DFT results

Formula; Symmetry; System; Functional; Remark; Result; experiment
ordered GaP0.75As0.25; No. 38; +1.5% uniaxial deformation along [100]; PBEsol; -; softest optical mode frequency at q = 0 (negative if unstable) 66.64 cm⁻¹; -
YF3; No. 62; +3% (001) biaxial strain; PBE; -; "elastic strain energy 8.629 meV atom⁻¹; mean in-plane stress σ_∥ (positive = tensile) 3.229 GPa"; -
In2AlN2As; No. 44; -; PBE; -; calculated band gap 0.00 eV; -
rocksalt HfN; No. 225; -; RPBE; without LO-TO splitting; highest optical phonon frequency at Γ 473 cm⁻¹; -
D022 VPd3; I4/mmm; +2.4% biaxial strain in the (001) plane; PBEsol; -; "DOS within ~0.2 eV of E_F 0.844 states/eV per atom; mean carrier speed at the Fermi energy 2.803 10⁵ m/s; spin polarization around the Fermi energy 25.97 %; maximum site-projected spin moment 0.408 Bohr magnetons; elastic strain energy 13.09 meV atom⁻¹; mean in-plane stress σ_∥ (positive = tensile) 6.016 GPa"; -
tetragonal Sr2MgWO6; -; -3.6% biaxial strain parallel to (001), zero out-of-plane strain; PBE; doubtful; harmonic average of the effective mass of holes over crystal directions 2.240 mₑ; -
magnetite (Fe3O4); No. 227; +1.6% biaxial strain parallel to (001), zero out-of-plane strain; PBEsol; -; "DOS within ~0.4 eV of E_F 0.461 states/eV per atom; maximum site-projected spin moment 3.392 Bohr magnetons; elastic strain energy 6.386 meV atom⁻¹; mean in-plane stress σ_∥ (positive = tensile) 6.073 GPa"; unstrained Fe3O4 (Fd-3m): ordered moment = 3.6 μB (single crystal, for Fe, 298 K, B (octahedral) site, possibly 1.2% Ti, room temperature uncertain)
LiLaSb2O7; No. 119; -; HSE06; -; calculated minimum direct energy gap 1.708 eV; -
wurtzite InP; P63mc; +0.8% uniaxial strain along [1-100]; SevenNet-l3i5 (machine-learned potential); -; volume per atom 26.6 Å^3/atom; unstrained InP (F-43m): volume = 25.03 Å³/atom (diffraction)
Li4Co3TeO8; R-3m; -; r²SCAN; -; maximum site-projected spin moment 2.660 Bohr magnetons; -
LiGaMo2O8; No. 2; -3.6% (010) biaxial strain; PBEsol; -; volume per atom 12.4 Å^3/atom; unstrained LiGaMo2O8 (P-1): volume = 12.93 Å³/atom (293 K, diffraction)
rock-salt PbSe; Fm-3m; -; MS2; -; "G_VRH 30.25 GPa; polycrystalline Young's modulus (Hill) 76.57 GPa; elastic tensor component C11 138.9 GPa; elastic tensor component C12 12.28 GPa; elastic tensor component C44 17.53 GPa"; shear modulus = 25.4 GPa, Young's modulus = 65.2 GPa (rock salt, ultrasonic sound velocity), C11 = 124 GPa (cubic), C12 = 19.8 GPa (rock salt, 195.8 K), C44 = 15.9 GPa (rock salt, 298 K)